When NiRu5 (Cmmm, no. 65) is calculated with HSE, the computed band gap is 0.00 eV. We ran HSE06+D3 on C10H9N3 (P-1, no. 2) (at 2 GPa) and found that its computed band gap is 3.46 eV. When MnCN2 (P63/mmc) (on the lattice of CoCN2) is calculated with PBEsol+SOC, the computed band gap is 0.00 eV. Measurements on unstrained MnCN2 (R-3m) find a band gap of 3.4 eV (powder, 295 K, N K-edge X-ray emission and absorption). We ran GGA-PBEsol on Fe4Co4PtNi (Amm2) (-4.5% uniaxial strain along [001], other dimensions held) and found that its computed band gap is 0.00 eV. We ran SG4 on Ag2BaS3SeSi (P1, no. 1) and found that its computed band gap is 0.70 eV. When C2GaInLu2O2 (P3m1, no. 156) is calculated with r²SCAN, the computed band gap is 1.40 eV. We ran PBE0-1/3 on AsGa8P3Sb4 (C2, no. 5) (on the lattice of Al8AsP3Sb4) and found that its computed band gap is 2.48 eV. We ran HSE on B2Co2Mg (I4/mmm, no. 139) and found that its computed band gap is 0.00 eV. When ZnSiO3 (R32) is calculated with GGA-PBEsol, the computed band gap is 3.18 eV. We ran LAK on Ag3NO3Se (R3c) and found that its computed band gap is 1.04 eV. We ran GGA-PBEsol on ordered Al0.5Ga0.5Te (P4/nmm, no. 129) (-0.5% biaxial strain in the (001) plane) and found that its computed band gap is 0.00 eV. When Ga4HgInSe8 (P-42m, no. 111) (-1% biaxial strain in the (001) plane) is calculated with OFR2, the computed band gap is 0.00 eV. We ran HSE on chromium diarsenide (CrAs2) (Pnn2, no. 34) (at 10 GPa) (remark: doubtful: the gap is so narrow that the bands may be crossed or inverted) and found that its computed band gap is 0.02 eV. We ran HSE06+D3(BJ) on Mo2S4Te2W (P3m1, no. 156) and found that its computed band gap is 0.00 eV. When Ni7Sn3 (C2/m) is calculated with HSE, the computed band gap is 0.00 eV. We ran GGA-PBEsol on Al5AuMoTa (Pmm2, no. 25) (-0.5% biaxial strain in the (100) plane) and found that its computed band gap is 0.00 eV. When Ba2BiH (P4/nmm, no. 129) is calculated with GW (G0W0 from HSE06), the computed band gap is 1.47 eV. When ordered AlSb0.875As0.125 (Fmm2, no. 42) is calculated with GW (G0W0 from r2SCAN), the computed band gap is 1.79 eV. We ran HSE on Hf2Ni2Pd2Sb4Ti (Pm, no. 6) (at 16 GPa) and found that its computed band gap is 0.00 eV. When C3Cr2Lu2 (C2/m, no. 12) (-1.6% biaxial strain in the (100) plane) is calculated with GGA-PBEsol, the computed band gap is 0.00 eV. When CrO8RbS2 (P-3, no. 147) (on the lattice of KCrS2O8) is calculated with DD-r2SCANH, the computed band gap is 7.31 eV. When Ge4SOTe2 (Fmm2) is calculated with r²SCAN, the computed band gap is 0.40 eV. When PbSiGe2 (Amm2) (on the lattice of SnSiGe2) is calculated with WC, the computed band gap is 0.00 eV. We ran r²SCAN on AsGa6P4Sb (C222, no. 21) (on the lattice of In6P4SbAs) and found that its computed band gap is 0.00 eV.